DFT-HSE06 run on Hf4RhPd (Cmmm), (010) surface plane, 10.5 Å film (remark: doubtful: it includes the strain energy of another functional's geometry) finished: surface energy σ = 2.58 J/m^2
vdW-DF-cx run on Sr3AlO (Pm-3m), point defect Cl_O, 1 in 8 finished: average DOS within approximately ±0.4 eV of the Fermi level = 0.635 states/eV per atom
DFT-r2SCAN run on Ca2Bi2Te3SeBr2 (Cm) finished: energy relative to the composition-weighted average of CaBiSe2Br and CaBiTe2Br in their C2/m forms = 0.849 meV per atom
DFT (LDA) run on Zr5Ag (P4/mmm), neutral point defect H_i, 24-atom cell, Ag-rich (remark: doubtful: it includes the strain energy of another functional's geometry) finished: formation energy E_f = -1.02 eV
DFT (LDA) run on ordered In0.625Ga0.375P0.75As0.25 (Pm), neutral point defect Ga_In (site 2 of 5), 32-atom cell, from the pure elements (remark: doubtful: it includes the strain energy of another functional's geometry) finished: formation energy E_f = -0.07 eV
DFT-r2SCAN run on GaAl2N2P (P1), point defect Sc_Al (site 3 of 4), 1 in 8 finished: ΔE_sub = -1.51 eV
DFT-HSE06 run on TiMoC (I41md) (remark: doubtful: it includes the strain energy of another functional's geometry) finished: enthalpy of formation = -0.47 eV per atom
rMS-RPBEl run on Sc3Ir3Ge2Si (P31m), neutral point defect V_Ge, 27-atom cell finished: average DOS within approximately ±0.4 eV of the Fermi level = 0.458 states/eV per atom
optB88-vdW run on Pa3P4 (I-43d), neutral point defect V_Pa, 28-atom cell finished: average DOS within approximately ±0.4 eV of the Fermi level = 1.243 states/eV per atom
DFT-r2SCAN run on NiAuAgIn2 (P3m1), (11-20) surface, 8.8 Å film finished: surface energy σ = 0.91 J/m^2
DFT-PBEsol run on CrRu2 (Pnma), (100) surface plane, 5.1 Å film finished: average DOS within approximately ±0.2 eV of the Fermi level = 1.213 states/eV per atom
DFT-PBEsol run on In2Al2BAs2P3 (Cm) (remark: doubtful) finished: directionally averaged hole effective mass (harmonic mean) = 0.339 mₑ
DFT-r2SCAN run on cubic CaZrF6 (Fm-3m) finished: enthalpy of formation = -4.11 eV per atom
DFT-PBEsol run on Ti2In5 (P4/mbm) finished: lattice constant a = 9.933 Å, unit-cell parameter c = 2.966 Å [experiment: a = 10.004, c = 2.998 Å (single crystal, X-ray diffraction)]
DFT-PBEsol run on SrTe3 (P-421m), (100) surface plane, 11.6 Å film finished: average nearest-neighbour interatomic distance = 3.092 Å, slab thickness between the outermost nuclei = 11.00 Å, minimum distance between any two atoms = 2.972 Å
DFT-PBEsol run on SrMg6Al2 (P4/mmm), point defect Ca_Sr, 1 in 4 finished: average DOS within approximately ±0.4 eV of the Fermi level = 0.432 states/eV per atom